DFT-PBEsol run on ordered GaSe0.25S0.75, two-dimensional structure, uniaxial ΔL/L_0 = -1.6% along the in-plane direction orthogonal to a shortest lattice vector finished: theoretical direct band gap = 2.556 eV
DFT (LDA) run on sodium magnesium phosphide (NaMgP) in P63mc, ε_biax = +1.5% in the (0001) plane finished: theoretical direct band gap = 0.875 eV
DFT-HSE06 run on Sr2PbSnO6 in P4/mmm, at 5 GPa finished: theoretical direct band gap = 1.758 eV
GW (G₀W₀@PBE) run on Sr2ZrTiO6 in Fm-3m, on the lattice of Ba2ZrTiO6 finished: theoretical direct band gap = 3.697 eV
HSE06@PBE run on ordered WS0.5Se1.5 in C2/m, shear strain of +3% between the [010] and [100] directions finished: theoretical direct band gap = 1.786 eV
HSE06@PBE run on wurtzite ZnTe in P63mc finished: theoretical direct band gap = 2.252 eV; vs lab value: ZnTe (P63mc): band gap 2.3 eV (nanostructure, micro-photoluminescence of single nanowires at room temperature)
HSE06@PBE run on tungsten molybdenum oxide (W2MoO9) in Cmmm, shear strain of +2.25% between the [001] and [010] directions finished: theoretical direct band gap = 2.603 eV
DFT-PBE run on cubic perovskite CdCsF3 in Pm-3m, uniaxially strained by +1.2% along [001] finished: theoretical direct band gap = 4.116 eV
DFT-r2SCAN run on ordered Mg0.25Zn0.75F2 in Immm finished: theoretical direct band gap = 5.163 eV
PW91 run on copper indium gallium oxide (Cu2InGaO4) in P-3m1 finished: theoretical direct band gap = 0.847 eV
DFT-PBEsol run on Cd4HgSe5 in P3m1, on the lattice of Cd4HgS5 (remark: doubtful: the gap is so narrow that the bands may be crossed or inverted) finished: theoretical direct band gap = 0.138 eV
mBJ run on sodium lithium tantalum oxide (NaLiTa2O6) in R3, ε_biax = -3% in the (10-10) plane finished: theoretical direct band gap = 4.673 eV
HSE06@PBE run on H2TeO3 in P1 finished: theoretical direct band gap = 5.169 eV
DFT-PBE run on ordered Mg0.5Zn0.5Te in Pmn21 finished: theoretical direct band gap = 1.583 eV
DFT-HSE06 run on wurtzite Si0.5Ge0.5, ε_biax = +3% in the (0001) plane finished: theoretical direct band gap = 0.546 eV
DFT-PBE run on GeSi2 in Cm, uniaxially strained by +1.5% along [001] finished: theoretical direct band gap = 0.465 eV
DFT-r2SCAN run on MgSnSeTe in Ima2 finished: theoretical direct band gap = 0.527 eV
DFT-PBEsol run on hafnium sulfide (HfS2), two-dimensional structure, uniaxial Δa/a_0 = -2%, with a the shortest lattice vector finished: theoretical direct band gap = 1.711 eV
PBE+D3(BJ) run on cubic perovskite PbCsF3 finished: theoretical direct band gap = 2.784 eV
DFT-PBEsol run on alpha-Si3N4 in P31c, +1.5% biaxial (0001) strain at constant perpendicular cell length finished: theoretical direct band gap = 4.389 eV; vs lab value: unstrained Si3N4 (P31c): optical gap 5.6 eV (powder, diffuse reflectance edge)
GW (G₀W₀@PBE) run on rutile HfO2 in P42/mnm finished: theoretical direct band gap = 5.438 eV; vs lab value: HfO2 (monoclinic, P21/c): smallest direct gap 5.61 eV (powder, 300 K, diffuse reflectance)
PBE0@PBE run on ZnBeSeTe in P3m1 finished: theoretical direct band gap = 2.782 eV
HSE06@PBE run on calcium aluminum hafnium oxide (CaAl2HfO6) in R32 finished: theoretical direct band gap = 5.823 eV
DFT (LDA) run on Al3InP2As2 in Pm, ε_biax = +0.8% in the (001) plane finished: theoretical direct band gap = 1.071 eV